K5AuAsP (P63mc) | PET-OMAD-S (machine-learned potential) | mean atomic volume 32.6 Å³ per atom
ordered Hf0.5Zr0.25Ti0.25O2 (P-42m) | PBE | mean atomic volume 10.8 Å³ per atom
ZnGeAsP (I212121) | PET-MAD-S 1.6 (machine-learned potential) | mean atomic volume 21.3 Å³ per atom
TiW2VO8 (Cm) | PET-OMat-S (machine-learned potential) | mean atomic volume 13.5 Å³ per atom
ordered Ta0.5Nb0.5N (P-6m2) | LDA | mean atomic volume 10.5 Å³ per atom
yttrium tantalate (YTaO4) (P21/c) | SevenNet-0+D3(BJ) (machine-learned potential) | mean atomic volume 13.3 Å³ per atom [measured: YTaO4 (P2/c): volume = 12.22 Å³/atom (diffraction)]
MnCo3B4 (Pm) | SevenNet-0 (machine-learned potential) | mean atomic volume 7.9 Å³ per atom
zinc-blende SiGe (F-43m) | AM05 | mean atomic volume 21.5 Å³ per atom
cubic aluminum nitride (F-43m) | MEAM (force field) | mean atomic volume 10.4 Å³ per atom [measured: AlN (P63mc): volume = 10.43 Å³/atom (diffraction)]
ordered Zr0.5Ti0.5Si (Pmn21) | PET-OMat-S (machine-learned potential) | mean atomic volume 16.4 Å³ per atom
CuPd2PAs (Pmm2) | PBEsol | mean atomic volume 17.1 Å³ per atom
ordered Ge0.5Si0.5O2 (I41md) | CHGNet 0.3.0 (machine-learned potential) | mean atomic volume 8.9 Å³ per atom
tetragonal molybdenum dioxide | PBEsol | mean atomic volume 11.3 Å³ per atom [measured: volume = 11.02 Å³/atom (diffraction)]
zincblende boron phosphide (F-43m) | PBEsol | mean atomic volume 11.5 Å³ per atom [measured: volume = 11.68 Å³/atom (diffraction)]
ordered Al0.25Ga0.75P0.25As0.5Sb0.25 (Cm) | GFN1-xTB (tight binding) | mean atomic volume 24.1 Å³ per atom
Cd3SSe2 (I-4m2) | r²SCAN | mean atomic volume 27.7 Å³ per atom
CdZnTe2 (R3m) | LDA | mean atomic volume 30.0 Å³ per atom
scheelite-type zirconium germanate | PET-OMAD-S+D3(BJ) (machine-learned potential) | mean atomic volume 10.2 Å³ per atom [measured: volume = 10.41 Å³/atom (diffraction)]
ordered Mg0.5Zn0.5HfO3 (R3) | PBEsol | mean atomic volume 11.4 Å³ per atom
ordered NaBr0.5Cl0.5 (P4/mmm) | TPSS | mean atomic volume 25.0 Å³ per atom
Sr5Ta2Nb2O15 (P-3m1) | SevenNet-l3i5+D3(BJ) (machine-learned potential) | mean atomic volume 13.5 Å³ per atom
Pt3Ga (R-3m) | PET-OMat-S (machine-learned potential) | mean atomic volume 15.3 Å³ per atom [measured: Pt3Ga (P4/mbm): volume = 14.76 Å³/atom (diffraction)]
ordered Na0.5Li0.5AlSe2 (C2221) | PET-OMAD-S (machine-learned potential) | mean atomic volume 25.1 Å³ per atom
rubidium fluoride (RbF) (Fm-3m) | PBE | mean atomic volume 24.0 Å³ per atom [measured: volume = 22.43 Å³/atom (diffraction)]